Calculated properties

InSbO4 [Cmcm, No. 63] was studied in hybrid DFT (HSE06), where its computed band gap Eg equals 2.63 eV.
Within WC, BaCaBiBr [R-3m] is found to have an average electron effective mass of 0.21 m0.
Pd2TeSeO6 [Cm] (+2% uniaxial strain along [010]) was studied in hybrid DFT (HSE06), where its computed lowest direct bandgap equals 2.748 eV and its hole effective mass mh* harmonically averaged over directions equals 2.233 m0.
Ag3Pd2Sn [C2] (at 5 GPa) was studied in hybrid DFT (HSE06), where its mean density of states in a window of roughly ±0.2 eV centred on EF equals 0.273 states/eV per atom.
rutile NbO2 was studied in SevenNet-l3i5 (machine-learned potential), where its Debye temperature from elastic wave velocities equals 539.4 K. Experiment gives NbO2 (I41/a) a Debye temperature of 591 K (single crystal, 295 K, from elastic constants, ultrasonic pulse transit times).
Within DFT (PBEsol), CeMnNiGe2 [I-4m2, No. 119] is found to have a mass density of 7.940 g/cm3, an average nearest-neighbor distance of 2.545 Å, a lattice parameter along the a axis of 4.062 Å, a unit cell dimension c of 10.12 Å and a mean distance between the nickel site and the 4 closest atoms of 2.398 Å.
Within WC, LaAgIn5 [P4/mmm, No. 123] is found to have a mean density of states in a window of roughly ±0.2 eV centred on EF of 0.463 states/eV per atom.
Within DFT-LDA, a sheet of CuCl2 (-2.4% uniaxial strain in its plane, at right angles to a shortest lattice vector) is found to have a net magnetization of 0.00 μ_B/atom.
CrTiCl5 [Immm, No. 71] was studied in r²SCAN+rVV10, where its mean density of states in a window of roughly ±0.2 eV centred on EF equals 0.438 states/eV per atom, its spin polarization P close to the Fermi level equals 100 % and its maximum local spin moment equals 3.645 μB.
Nb3Co8Pt [P3m1] (at 12 GPa) was studied in DFT (r2SCAN), where its mean atomic volume equals 12.1 Å3/atom.
Within DFT (PBEsol), TaRhCu4 [F-43m, No. 216] is found to have a formation enthalpy of -0.14 eV atom⁻¹.
Cu2SiSe3 [Cm, No. 8] (Cm chemical order, 56% hetero-pairs) was studied in DFT (r2SCAN), where its reflectance R at λ = 589 nm equals 29.09 %, its n(589 nm) equals 3.268, its imaginary refractive index (589 nm) equals 0.466, its n(193 nm) equals 2.403 and its imaginary refractive index (193 nm) equals 1.612.
Sn2Zr2Se7Te [Pm, No. 6] was studied in vdW-DF2, where its mean density of states in a window of roughly ±0.4 eV centred on EF equals 0.312 states/eV per atom.
MnFeGe [P6_3/mmc, No. 194] (at a pressure of 9 GPa) was studied in OFR2, where its mean atomic volume equals 11.3 Å3/atom.
Within hybrid DFT (HSE06), Hf3Pb [Pm-3n, No. 223] is found to have a mean density of states in a window of roughly ±0.2 eV centred on EF of 0.878 states/eV per atom.
Within optB88-vdW, NbTe2 [Pa-3, No. 205] (remark: doubtful: it includes the strain energy of another functional's geometry) is found to have a formation enthalpy of -0.06 eV atom⁻¹.
Mg4HfAg5 [P4/mmm, No. 123] was studied in DFT (r2SCAN), where its reflectance R at λ = 589 nm equals 57.56 %, its n(589 nm) equals 2.463, its imaginary refractive index (589 nm) equals 3.350, its n(193 nm) equals 0.895 and its imaginary refractive index (193 nm) equals 1.483.
CuGa2SbS2 [I-4m2, No. 119] (fixed CuGa2AsS2 cell) was studied in hybrid DFT (HSE06), where its computed lowest direct bandgap equals 0.530 eV.
Within r²SCANh, Cu2CrSe4 [I-42m, No. 121] (+2% uniaxial strain parallel to [001]) is found to have a computed band gap Eg of 0.77 eV.
Within CHGNet 0.3.0 (machine-learned potential), a sheet of Pb2SSe (+1.6% biaxial strain in its plane) is found to have a strain energy of 1.289 meV/atom and an average in-plane stress (tensile positive) of 0.219 N/m.
UBi2O6 [P-3m1, No. 164] (+2% isotropic strain within the (0001) plane) was studied in DFT (PBEsol), where its lowest q = 0 optical phonon frequency ν_opt (minus sign if imaginary) equals 64.20 cm-1, its mean high-frequency relative permittivity equals 7.809, its n∞ (orientational average) equals 2.794 and its optical anisotropy Δn (ne − no) equals -0.061.
Al6GaP4As3 [R3m, No. 160] (+1.6% isotropic strain within the (0001) plane) was studied in hybrid DFT (HSE06), where its mean atomic volume equals 22.0 Å3/atom.
Sr2LiAuP2 [Pmm2, No. 25] was studied in DFT (PBEsol), where its lowest q = 0 optical phonon frequency ν_opt (minus sign if imaginary) equals 46.03 cm-1.
Ta4CrMn3 [P4/mmm, No. 123] was studied in rMS-RPBEl, where its net magnetization equals 0.07 μ_B/atom.
HfSn2Te6 [C2/m, No. 12] (-0.5% uniaxial strain parallel to [001]) was studied in rev-vdW-DF2 (remark: doubtful), where its mean density of states in a window of roughly ±0.2 eV centred on EF equals 0.634 states/eV per atom.
MgHg2Be2Te5 [R3m, No. 160] was studied in PET-MAD-S 1.6 (machine-learned potential), where its mean atomic volume equals 29.8 Å3/atom.
K2ZrTaN6 [Fm-3m] was studied in MACE-MPA-0 (machine-learned potential), where its GH equals 36.17 GPa, its aggregate Young's modulus Y (VRH) equals 96.25 GPa, its elastic modulus C11 equals 184.0 GPa, its elastic modulus C12 equals 49.99 GPa, its elastic modulus C44 equals 23.32 GPa and its νH equals 0.331.
Within hybrid DFT (HSE06), Nb4Au3 [P6/mmm, No. 191] is found to have a mean atomic volume of 17.7 Å3/atom.
Mo4IrRhCu2 [P4/mmm, No. 123] (-3% isotropic strain within the (001) plane) was studied in DFT-LDA, where its computed band gap Eg equals 0.00 eV.
Pt5AgSi [P4/mmm, No. 123] was studied in DFT (PBEsol), where its mean atomic volume equals 15.4 Å3/atom.
CrSeBr [C2/m, No. 12] (all spins aligned parallel) was studied in r²SCAN+rVV10, where its maximum local spin moment equals 2.951 μB.
HfPdAgAl [F-43m, No. 216] was studied in MACE-MPA-0 (machine-learned potential), where its lowest q = 0 optical phonon frequency ν_opt (minus sign if imaginary) equals 88.96 cm-1.